parawollastonite (CaSiO<sub>3</sub>) (P2<sub>1</sub>/c)
functional: HSE06
calculated E<sub>g</sub>: 6.71 eV

Al(NO3)3·6H2O (C2/c)
functional: HSE06
calculated E<sub>g</sub>: 5.79 eV

Ga<sub>2</sub>MgN<sub>2</sub> (R-3m)
functional: r2SCAN
calculated E<sub>g</sub>: 1.89 eV

PdLaSbO<sub>6</sub> (P312)
functional: HSE06
calculated E<sub>g</sub>: 3.55 eV

NbSbO<sub>5</sub> (C2/c)
functional: DD-r2SCANH with spin-orbit coupling
calculated E<sub>g</sub>: 4.56 eV

Sr<sub>3</sub>B<sub>2</sub>O<sub>6</sub> (R-3c)
functional: r2SCAN
calculated E<sub>g</sub>: 5.19 eV

Ga<sub>2</sub>BiS<sub>4</sub> (P4/nnc)
functional: HSEsol
calculated E<sub>g</sub>: 3.23 eV

LaCsS<sub>2</sub> (R-3m)
functional: r2SCAN
calculated E<sub>g</sub>: 2.84 eV

beta-GaSe
functional: optB86b-vdW
calculated E<sub>g</sub>: 0.76 eV
experiment: band gap 2.0 eV

Al<sub>4</sub>Ag<sub>3</sub> (R-3m)
functional: r2SCAN+D4
calculated E<sub>g</sub>: 0.00 eV

CdDyCsTe<sub>3</sub> (Cmcm)
functional: r2SCAN+rVV10
remark: 4f levels left out
calculated E<sub>g</sub>: 1.82 eV

Hg<sub>2</sub>AgBSe<sub>4</sub> (I-4)
functional: HSE06
calculated E<sub>g</sub>: 0.65 eV